First-principles data

We ran HSE on hexagonal MoCoN2 (space group P6_3/mmc) and found that its formation energy per atom is -0.40 eV per atom.
When tetragonal GaHg2NaS4 (space group I-42m) is calculated with HSE, the calculated lowest direct bandgap is 1.733 eV and the hole effective mass (harmonic mean over directions) is 0.434 m0.
When orthorhombic K3H2F (space group Immm) is calculated with r²SCAN+D3(BJ), the lowest Γ-point phonon frequency excluding acoustic modes (imaginary reported as negative) is 100.1 cm^-1, the average ε_∞ is 2.365 and the long-wavelength refractive index n_∞ averaged over polarisation directions is 1.538.
We ran DFT-LDA on chalcopyrite magnesium germanium arsenide and found that its average volume per atom is 24.1 A^3/atom.
In experiments on unstrained Ge2N2O (Cmc21), the volume is 13.68 Å³/atom (diffraction). When Ge2N2O (space group Cmc21) (-1% uniaxial strain along [010]) is calculated with BEEF-vdW, the average volume per atom is 14.1 A^3/atom.
When orthorhombic ZnBe2SSe2 (space group Cmc2_1) is calculated with vdW-DF3-opt2, the formation energy per atom is -0.88 eV per atom.
We ran r²SCAN on rhombohedral VWTe4 (space group R3m) (remark: doubtful: it includes the strain energy of another functional's geometry) and found that its formation energy per atom is -0.24 eV per atom.
When SrFeIrSe6 (space group P312) is calculated with HSE (remark: doubtful), the lowest Γ-point phonon frequency excluding acoustic modes (imaginary reported as negative) is -28.99 cm^-1.
When tetragonal AgAu2Y3 (space group P4/mmm) is calculated with HISS+SOC, the average volume per atom is 23.5 A^3/atom.
When Mo3Bi (space group Pm-3n) is calculated with HSEsol (remark: doubtful), the DOS within ~0.2 eV of E_F is 0.447 states/eV per atom.
When Ca2Ag3 (space group P-3m1) is calculated with HSE, the lowest Γ-point phonon frequency excluding acoustic modes (imaginary reported as negative) is 59.26 cm^-1.
When rhombohedral LaCaPTe (space group R3m) is calculated with r²SCAN, the θ_D from elastic constants is 285.7 K.